formula	symmetry	system	observed	method	remark	computed direct band gap [eV]
MgPbO2	P4mm	-	-	DFT (LDA)	-	1.455
trigonal Hf2P2S	No. 164	-	-	GW (G₀W₀@PBE)	-	0.975
rhombohedral yttrium aluminum oxide (YAl3O6)	No. 146	-	-	DFT (LDA)	-	5.155
monoclinic magnesium cadmium tin oxide (MgCdSn2O4)	No. 6	P = 8 GPa	-	HSE06@PBE	-	1.715
tetragonal silver lanthanum niobium oxide (AgLaNb2O7)	No. 119	P = 10 GPa	-	DFT-PBEsol	-	0.259
hexagonal TiSiC2	No. 186	fixed MoSiC2 cell	-	revTPSS	-	0.342
cubic trihafnium tetranitride	-	biaxial ε∥ = -2%, (111) plane	unstrained Hf3N4 (I-43d): band gap 1.8 eV (at an unstated temperature, by x-ray absorption and emission)	DFT-PBE	-	1.086
tetragonal Al3AsSb2	No. 115	+2.25% [001] uniaxial strain, lateral dimensions fixed	-	AM05	-	0.731
germanium(II) selenide	-	two-dimensional crystal, uniaxial ε = +2.25% along the shortest lattice translation	-	DFT-PBEsol	-	0.879
trigonal SrBiSbO6	No. 149	-	-	HSEsol	-	3.304
cubic perovskite lead(II) titanate	-	-	-	TPSS	-	1.646
CdZnSe2	P3m1	on the lattice of CdZnS2	unstrained CdZnSe2 (alloy, F-43m): band gap 2.1 eV (experimental value quoted from Adachi's 2009 compilation)	r2SCAN+rVV10	-	1.526
2H-stannic sulfide	-	+1% [1-100] uniaxial strain, lateral dimensions fixed	unstrained SnS2 (P-3m1): smallest direct gap 2.88 eV (optical measurement)	GW (G₀W₀@PBE)	-	2.477
tetragonal lead aluminum niobium oxide (Pb2AlNbO6)	No. 123	-	-	DFT-PBE	-	0.761
In7GaTeSe7	P3m1	+5.4% shear strain between [11-20] and [0001]	-	PBE+D3(BJ)	doubtful: the gap is so narrow that the bands may be crossed or inverted	0.131
hexagonal Ca2H3NO6	No. 189	-	-	GW (G₀W₀@PBE)	-	6.867